At the GW (G0W0@PBE) level, AlN in #216 (-2% biaxial strain in the (111) plane) shows a computed smallest valence-to-conduction band gap at the same k-point of 5.778 eV. Experiment gives AlN (F-43m) a smallest direct gap of 5.93 eV (film, spectroscopic ellipsometry). According to GGA-PBE, NbGe<sub>2</sub> in #139 has a ΔH<sub>f</sub> of -0.28 eV atom⁻¹. Measurements on NbGe2 (P6222) find a formation enthalpy of -20.8 kcal/mol, or -0.301 eV/atom (298 K). According to r2SCAN meta-GGA, Ru2PtNi in P3m1 (-1% biaxial strain in the (0001) plane) has a strain component in the direction normal to (0001) of 0.839 %. According to GGA-PBE, Ga<sub>2</sub>Fe<sub>6</sub>Sm<sub>3</sub> in #229 has a ΔH<sub>f</sub> of -0.14 eV atom⁻¹. According to GGA-PBEsol, Cr<sub>2</sub>N in #162 (on the lattice of Ta2N) has a magnetization M of 0.41 μB per atom. At the GGA-PBE level, GaAlP2 in P-4m2 (+1.6% uniaxial strain along [100]) shows a V/N of 21.0 Å^3/atom. At the r2SCAN meta-GGA level, ZnAu<sub>2</sub>SiS<sub>4</sub> in #121 shows a conduction-band effective mass of 0.15 m0. According to PET-OMAD-S (machine-learned potential), WHfC<sub>2</sub> in #74 has a V/N of 11.1 Å^3/atom. According to PET-OMAD-S (machine-learned potential), HfTaCN in #160 has a V/N of 11.2 Å^3/atom. According to GGA-PBE, IrS<sub>2</sub> in #58 (remark: doubtful: it includes the strain energy of another functional's geometry) has a ΔH<sub>f</sub> of -0.31 eV atom⁻¹. Experiment gives IrS2 (Pnma) a formation enthalpy of -138 kJ/mol. At the GGA-PBE level, a nanosheet of SnSSe shows a computed smallest valence-to-conduction band gap at the same k-point of 0.660 eV. At the DFT-LDA level, Ni<sub>2</sub>Ir<sub>4</sub>Ge<sub>3</sub> in #38 shows a near-Fermi-level density of states (DOS, window half-width ≈ 0.2 eV) of 0.725 states/eV per atom. According to SevenNet-0 (machine-learned potential), ZrHfSr<sub>2</sub>O<sub>6</sub> in #225 has a ΔH<sub>f</sub> of -3.31 eV atom⁻¹. According to HSE06@PBE, ZnCdSe<sub>2</sub> in #156 (on the lattice of CdZnS2) has a computed band gap of 1.92 eV. Experiment gives unstrained ZnCdSe2 (alloy, F-43m) a band gap of 2.1 eV (experimental value quoted from Adachi's 2009 compilation). At the GGA-PBEsol level, Cu<sub>5</sub>Cd in #191 shows a lowest zone-centre optic mode frequency (negative when imaginary) of -49.20 cm⁻¹. At the GGA-PBE level, SiSn in #15 (+1% biaxial strain in the (001) plane) shows a lowest zone-centre optic mode frequency (negative when imaginary) of 57.46 cm⁻¹.